DFT results

Within EAM (force field), rhombohedral AlCu [R-3m] is found to have a volume per atom of 13.0 Å3/atom. Experimentally, AlCu (C2/m) has a volume of 14.03 Å³/atom (diffraction).